DFT results

Crystal, Symmetry, System, experimental value, Theory, Remark, Volume [Å³/atom]
C₃H₉ClSi, #11, at 8 gigapascals, "C3H9ClSi (P21/m) at ambient pressure: volume = 11.72 Å³/atom (157 K, diffraction)", rVV10, -, 7.9
Ag2CoNiAl4, P4mm, -, -, PET-OMat-S (machine-learned potential), -, 14.3
In5GaTe8, I-4, +3% uniaxial strain along [001], -, PET-MAD-S 1.6 (machine-learned potential), -, 33.3
InAl2As3, Imm2, +1% uniaxial strain along [001], -, r2SCAN, -, 24.6
Pb7SnSe8, Fm-3m, -, -, r2SCAN-L, -, 29.5
Zr₂PtS₆, #162, -, -, LDA, -, 20.5
Sn₄SiGe₃, #160, +1.5% [0001] uniaxial strain, -, MACE-MPA-0 (machine-learned potential), -, 28.7
TiV3C3, R3m, -, -, CHGNet 0.3.0 (machine-learned potential), -, 10.3
alpha-NiMoO4, C2/m, -, -, PBEsol, -, 11.9
higher manganese silicide Mn₄Si₇, -, -, volume = 12.16 Å³/atom (diffraction), TM, doubtful: the cell isn't fully relaxed, 11.5
CdHg3S4, R3m, +1.6% uniaxial strain along [1-100], -, r2SCAN, -, 26.1
Pd2Se3, R-3m, at 2 GPa, -, r2SCAN+rVV10, -, 18.5
CsRbO₂, #15, -, -, HSE06, -, 24.6
CoPtCu₆, #187, -, -, r2SCAN, -, 12.1
BaCuGa₃, #107, -, -, PET-OMat-S (machine-learned potential), -, 22.0
PbH₄O₂Br₂, #12, -, -, MACE-MPA-0 (machine-learned potential), doubtful: it relaxed to a cell whose proportions differ from the given one's by over 8%, 20.5
C₆H₈O₄, #1, at 4 gigapascals, "C6H8O4 (P1) at ambient pressure: volume = 9.21 Å³/atom (293 K, diffraction)", r2SCAN+D3(BJ), doubtful: the cell's symmetry or starting geometry may have kept it from a lower structure, 7.3
HgGeBi₂, #122, -0.8% [110] uniaxial strain, -, PBEsol, -, 34.4
RbKCu₂H₄, #216, -, -, LDA, -, 13.2
AgGaSe2, Aem2, -, AgGaSe2 (I-42d): volume = 24.42 Å³/atom (diffraction), PBEsol, -, 24.5
GeBr4, I-42m, at 4.5 GPa, "GeBr4 (P21/c) at ambient pressure: volume = 34.68 Å³/atom (93 K, diffraction)", r2SCAN+D3(BJ), -, 26.7
CaAgAs, #187, -, CaAgAs (P-62m): volume = 21.32 Å³/atom (diffraction), LDA, -, 21.5
scheelite-type LuVO4, I41/a, +1.6% biaxial strain in the (001) plane, "unstrained LuVO4 (I41/amd): volume = 12.80 Å³/atom (298 K, diffraction)", PBEsol, -, 11.4
Ti₅Ga₂N₃, #166, at 6 gigapascals, -, r2SCAN, -, 11.9